Simulation summary

formula & symmetry & case & theory & remark & result & observed \\
\hline
CrNiP & Pnma & - & r2SCAN meta-GGA & not the ground state; doubtful & volume 11.8 Å^3/atom & - \\
K$_3$ScH$_6$ & C2/m & - & GW (G₀W₀@r2SCAN) & - & computed bandgap energy 6.12 eV & - \\
Zr$_2$TiGa$_2$ & C2/m & molybdenum-for-titanium substitution (Mo$_{\mathrm{Ti}}$), 1/7 substitution & r2SCAN meta-GGA & - & N(E) within ~0.4 eV of E$_F$ 0.873 states/eV per atom & - \\
Mg$_2$LaPt$_2$ & I4/mmm & - & N12 & doubtful: it includes the strain energy of another functional's geometry & E$_f$ -0.79 eV/atom & - \\
Sn$_2$PtS$_6$ & C2/m & atomically thin sheet, 1-layer slab & HSE06+D3 & - & CBM depth below vacuum 4.52 eV & - \\
Au$_5$Cu$_7$ & C2/m & neutral copper vacancy (V$_{\mathrm{Cu}}$) (site 4 of 4), 36-atom supercell & BEEF-vdW & - & N(E) within ~0.4 eV of E$_F$ 0.290 states/eV per atom & - \\
Y$_3$GeTe$_2$(010) slab & C2/m & film thickness 12.7 Å & r2SCAN meta-GGA & - & mean nearest-neighbour distance 2.932 Å; slab thickness between the outermost nuclei 10.90 Å; shortest interatomic distance 2.859 Å & - \\
Nb$_6$PtGa(100) slab & I4/mmm & film thickness 11.9 Å & HSE06 hybrid DFT & doubtful: it includes the strain energy of another functional's geometry & surface energy per unit area 2.20 J m⁻² & - \\
BaLaAgS$_3$ & P2$_1$/m & neutral sulfur on the silver site (S$_{\mathrm{Ag}}$), 24-atom supercell & r2SCAN meta-GGA & - & avg. 1NN radial relaxation around the defect (+ outward, − inward) 0.138 Å; maximum host-atom displacement Δr$_{max}$ 0.868 Å & - \\
MnFe$_2$Co$_3$Ni$_4$ & Pmm2 & - & PBEsol+DMFT & - & largest long-lived d-shell local moment in the paramagnetic state 2.170 μB; instantaneous d-shell moment (maximum over sites) 2.551 μB & - \\
Ba$_3$OsRu$_2$Rh$_3$P$_6$ & F222 & - & HSE06 hybrid DFT & - & volume 19.7 Å^3/atom & - \\
ordered InP$_{0.875}$Sb$_{0.125}$ & R3m & neutral antimony on the phosphorus site (Sb$_{\mathrm{P}}$) (site 2 of 7), 48-atom supercell & r2SCANh & doubtful: the cell isn't fully relaxed & computed widest gap in the density of states around E$_F$ 0.267 eV; computed E$_{gap}$ (HOMO-LUMO) 0.267 eV & - \\
KBaHgSb & F-43m & - & DFT (PBEsol) & - & electron band mass 0.18 m0 & - \\
AgCd$_2$InSe$_4$ & I-42m & mercury-for-silver substitution (Hg$_{\mathrm{Ag}}$), 1/4 substitution & r2SCAN meta-GGA & - & substitutional energy 0.79 eV & - \\
Ca2Ir4Ga3Al & P-4m2 & - & GAM & - & N(E) within ~0.4 eV of E$_F$ 0.410 states/eV per atom & - \\
MnAl2 & Fddd & neutral Mn vacancy, 24-atom cell, Al-rich & HSE06 hybrid DFT & doubtful: it includes the strain energy of another functional's geometry & energy of formation 0.86 eV & - \\
Mg2SiO4 & Fddd & (010) surface, 7.0 Å film & r2SCAN+D3(BJ) & - & surface energy per unit area 1.29 J m⁻² & - \\
BaCrP$_2$O$_7$ & P-1 & - & r2SCAN meta-GGA & - & volume 13.1 Å^3/atom & volume 13.11 Å³/atom (diffraction) \\
KCuF3 & Pm-3m & neutral Cu vacancy, 40-atom cell & r2SCAN meta-GGA & - & N(E) within ~0.4 eV of E$_F$ 0.310 states/eV per atom & - \\
ZrPbO4 & I41md & (110) surface, 4.9 Å film & r2SCAN meta-GGA & - & ionization energy 7.93 eV & - \\
PoSe$_3$(001) slab & Im-3m & film thickness 14.7 Å & PET-MAD-S 1.6 (machine-learned potential) & - & surface energy per unit area 0.14 J m⁻² & - \\
Ba$_8$AgAs$_5$ & I-4 & neutral silver on the arsenic site (Ag$_{\mathrm{As}}$) (site 1 of 2), relative to the pure elements, supercell of 28 atoms & r2SCAN meta-GGA & doubtful & energy of formation 3.29 eV & - \\
LiMn$_2$Rh$_3$ & P4/mmm & - & v2-sregTM & - & magnetic moment per atom 1.22 μB/atom & - \\
rhombohedral antimony & R-3m & - & HSE06 hybrid DFT & - & volume 30.9 Å^3/atom & volume 29.99 Å³/atom (78 K, diffraction) \\